Simulation summary

We ran HSE06 on zincblende mercury(II) selenide(110) (F-43m) (11.1 Å thick film) and found that its E_vac − E_CBM is 4.88 eV.
When a sheet of SnPS3 (R-3) (1 layer) is calculated with GGA-PBEsol, the E_vac − E_CBM is 4.18 eV.
When the (111) surface of vacancy-ordered double perovskite rubidium hexabromostannate(IV) (Fm-3m) (6.1 Å thick film) is calculated with PBE0@PBE, the E_vac − E_CBM is 4.02 eV.
We ran GGA-PBE on Y₂ScInN₄(100) (I-4m2) (4.8 Å thick film) and found that its E_vac − E_CBM is 2.43 eV.
We ran rVV10 on an atomically thin sheet of SnBiSbTe₄ (R3m) (2-layer) (remark: doubtful) and found that its E_vac − E_CBM is 4.57 eV.
We ran LDA+U on a sheet of MnC2O6 (P21/c) (2 layers) and found that its E_vac − E_CBM is 7.15 eV.
We ran r²SCAN on diindium pentatelluride(100) (I4/m) (12.0 Å thick film) and found that its E_vac − E_CBM is 4.39 eV.
When SrCaPBr(110) (P4/mmm) (9.2 Å thick film) is calculated with HSE06, the E_vac − E_CBM is 2.37 eV.
When InGa₃AsPSb₂(010) (Cm) (6.3 Å thick film) is calculated with r²SCAN, the E_vac − E_CBM is 4.69 eV.
When an atomically thin sheet of Janus PtSSe (2-layer) is calculated with PBE+D3(BJ) (remark: doubtful), the E_vac − E_CBM is 5.32 eV.
We ran HSE06@PBE on wurtzite zinc monoxide(10-10) (P6₃mc) (14.2 Å thick film) and found that its E_vac − E_CBM is 4.91 eV. As measured, the (10-10) surface of ZnO (P63mc) has an electron affinity of 4.6 eV ((10-10) face).
We ran GGA-PBE on pyrite-type osmium(IV) sulfide(001) (Pa-3) (5.7 Å thick film) and found that its E_vac − E_CBM is 4.41 eV.
We ran GGA-PBE on a sheet of InS (P63/mmc) (2 layers) and found that its E_vac − E_CBM is 4.42 eV.
We ran GGA-PBE on a neutral S vacancy in a sheet of GaS (36-atom cell) and found that its E_vac − E_CBM is 4.73 eV.
When a slab model of the (0001) surface of silicon(IV) oxide (~13 Å thick) is calculated with r²SCAN+rVV10, the E_vac − E_CBM is 4.39 eV.
We ran r²SCAN+D4 on ordered Hg₀.₅Zn₀.₅O(11-20) (P3m1) (6.8 Å thick film) and found that its E_vac − E_CBM is 4.82 eV.
We ran HSE06@PBE on a sheet of ZnPS3 (C2/m) (3 layers) and found that its E_vac − E_CBM is 3.48 eV.
We ran GGA-PBE on 2H-GaCuO₂(10-10) (P6₃/mmc) (13.1 Å thick film) and found that its E_vac − E_CBM is 4.52 eV.
We ran HSE06 on R8 elemental silicon(10-10) (hydrogen-terminated film, 3.4 Å thick) and found that its E_vac − E_CBM is 2.39 eV.
When InGaNSb(11-20) (R3m) (7.8 Å thick film) is calculated with LDA, the E_vac − E_CBM is 4.52 eV.
When the (110) surface of chalcopyrite AgInSe2 (I-42d) (4.4 Å film) is calculated with GGA-PBE, the E_vac − E_CBM is 4.04 eV.
We ran HSE06@PBE on an atomically thin sheet of InGaSSe (P3m1) (1 monolayer) and found that its E_vac − E_CBM is 4.21 eV.
We ran rSCAN on wurtzite gallium monoarsenide(10-10) (3.5 Å thick film) and found that its E_vac − E_CBM is 3.51 eV. In experiments on GaAs (F-43m), the electron affinity is 4.07 eV (300 K).
We ran GGA-PBEsol on zincblende aluminium arsenide(110) (8.1 Å thick film) and found that its E_vac − E_CBM is 4.35 eV. When AlAs (F-43m) is measured, the electron affinity is 3.5 eV (approximate value).
We ran HSE06@PBE on ordered Ga₀.₅Al₀.₅As(010) (Cm) (4.0 Å thick film) and found that its E_vac − E_CBM is 3.45 eV.
We ran GGA-PBEsol on ordered Cd₀.₅Zn₀.₅S(11-20) (P3m1) (9.8 Å thick film) and found that its E_vac − E_CBM is 4.11 eV.
When ordered Ge₀.₅Si₀.₅O₂(110) (C222₁) (15.0 Å thick film) is calculated with PBE0@PBE, the E_vac − E_CBM is 2.97 eV.
When zincblende cadmium(II) sulfide(110) (F-43m) (12.6 Å thick film) is calculated with PBE+D3(BJ), the E_vac − E_CBM is 4.54 eV. Experimentally, CdS (P63mc) has an electron affinity of 4.8 eV (single crystal, photoemission).
We ran GGA-PBE on GaAlAsSb(11-20) (R3m) (4.2 Å thick film) and found that its E_vac − E_CBM is 3.74 eV.
When diamond-cubic germanium(311) (hydrogen-terminated film, 7.0 Å thick) is calculated with GGA-PBE, the E_vac − E_CBM is 3.54 eV.
We ran r²SCAN on wurtzite aluminium nitride(11-20) (P6₃mc) (6.3 Å thick film) and found that its E_vac − E_CBM is 2.79 eV. In experiments on AlN (wurtzite, P63mc), the electron affinity is 1.9 eV (298 K).
When an atomically thin sheet of α-hafnium nitride bromide (2-layer) is calculated with optB88-vdW, the E_vac − E_CBM is 4.15 eV.